First-principles data

At the HSE06 level, wurtzite-stannite HgAg$_{2}$GeS$_{4}$ shows a calculated smallest direct gap of 1.400 eV.

At the PBE0 level, Cd$_{2}$Zn$_{3}$MgS$_{2}$Se$_{4}$ (Cm) shows a calculated smallest direct gap of 2.792 eV.

According to HSE06, BeHg3SeTe3 (Amm2) has a calculated smallest direct gap of 0.536 eV and a hole mass (harmonic mean over directions) of 0.116 m_e.

At the HSE06 level, Cd$_{3}$HgSe$_{2}$Te$_{2}$ (R3m) (-1% biaxial strain in the (10-10) plane) shows a calculated smallest direct gap of 0.622 eV, an energy relative to the unstrained cell of 1.531 meV/atom and a mean in-plane stress, positive in tension of -0.687 GPa.

According to DD-r²SCANH, Tl$_{2}$TeO$_{2}$F$_{4}$ (I4/m) has a calculated smallest direct gap of 5.646 eV.

According to HSE12s, LuY$_{2}$La$_{3}$O$_{9}$ (P3m1) has a calculated smallest direct gap of 5.338 eV.

At the HSE06 level, ordered Hf$_{0.5}$Ti$_{0.5}$Se$_{2}$ (C2/m) shows a calculated smallest direct gap of 0.493 eV.

According to HSE06, BiInRb$_{2}$Br$_{6}$ (Fm$\bar{3}$m) has a calculated smallest direct gap of 1.255 eV and a median energy of the optical transitions of 4.280 eV.

At the HSE06+D3 level, C8H12S4 (P-1) (at 1 GPa) shows a calculated smallest direct gap of 2.648 eV.

According to WC, AlLuH$_{6}$ (R$\bar{3}$m) has a calculated smallest direct gap of 2.595 eV.

According to mBJ, TcRb$_{3}$O$_{4}$ (I$\bar{4}$2m) (+2% uniaxial strain along [100]) has a calculated smallest direct gap of 1.802 eV.

At the B1WC level, MoO3-II (P21/m) (+4.5% shear strain between [100] and [010]) shows a calculated smallest direct gap of 4.090 eV and a median energy of the optical transitions of 7.078 eV. Measurements on MoO3 (orthorhombic alpha-MoO3, Pnma) find a smallest direct gap of 3.2 eV (nanostructure, diffuse reflectance spectroscopy).

At the HSE06+D3 level, Sc2Te2ClBr (Cm) shows a calculated smallest direct gap of 2.972 eV and a hole mass (harmonic mean over directions) of 0.757 m_e.

According to HSE06+D3(BJ), C$_{6}$Al$_{2}$Cl$_{10}$N$_{2}$S$_{4}$ (P$\bar{1}$) (at 0.5 GPa) has a calculated smallest direct gap of 1.476 eV.

According to HSE06, TiSnS2Se2 (P-3m1) has a calculated smallest direct gap of 0.678 eV.

According to LDA, Ba$_{5}$Se$_{2}$S$_{2}$Te (Immm) has a calculated smallest direct gap of 1.811 eV.